Computed values

With DFT-LDA, we obtain for Bi2Sc3Te [C2/m] a volume of 24.8 Å³ per atom.

With MACE-MPA-0 (machine-learned potential), we obtain for Ba5Sb2OS [P4/mmm] a formation energy of -1.59 eV per atom.

Calculations on B5N3As2 [Imm2] (on the lattice of B5N3P2) with rSCAN yield a density of states within about 0.2 eV of the Fermi level of 0.032 states/eV per atom.

With r2SCAN+rVV10, we obtain for VTi5 [P-62m] a volume of 16.5 Å³ per atom.

With DD-r2SCANH, we obtain for Zn2MgSSe2 [I-4m2] a calculated band gap of 3.47 eV.

With DFT (r2SCAN), we obtain for ZnIr2Sr [R-3m] a volume of 22.8 Å³ per atom.

Calculations on AuPd2RhMg4 [R-3m] ([0001] axis strained uniaxially by +1%) with r2SCAN+SOC yield a volume of 15.8 Å³ per atom.

Calculations on ZrSrP2O8 [P-3] with DFT (r2SCAN) (remark: without LO-TO splitting) yield a highest zone-center phonon of 1198 cm⁻¹.

Calculations on cubic BaF2 [Fm-3m] with evGW@r2SCAN (remark: doubtful: differences from other cells or methods may come from unequal k-meshes, smearings or other settings) yield a calculated band gap of 10.90 eV. As measured, it has a band gap of 10.6 eV (probably a direct gap, at 298 K, by two-photon absorption).

With HSEsol, we obtain for Fe4Eu2AsP3 [Amm2] a magnetic moment of 1.38 μB per atom.

Calculations on Hg2Tl2RbCsS4 [P2] (biaxially strained by -0.5% in the (001) plane) with PET-OMat-S (machine-learned potential) yield a volume of 38.6 Å³ per atom.

Calculations on PtHfS3Se [Cm] with rVV10 (remark: doubtful: the gap is so narrow that the bands may be inverted) yield an electron effective mass of 0.44 electron masses.

With DFT (r2SCAN), we obtain for Rb2NaZnF6 [Fm-3m] a bulk modulus of 48 GPa.

Calculations on HgHI [P1] with DFT-LDA yield an electron effective mass of 0.40 electron masses.

Calculations on Zr2Mo2C3 [R-3m] with DFT (r2SCAN) yield a formation energy of -0.64 eV per atom.

With hybrid DFT (HSE06), we obtain for AlSc3N4 [I4/mmm] (biaxially strained by +0.5% in the (001) plane) a calculated smallest direct gap of 1.406 eV, an energy relative to the unstrained cell of 0.652 meV/atom and a mean in-plane stress, positive in tension of 2.116 GPa.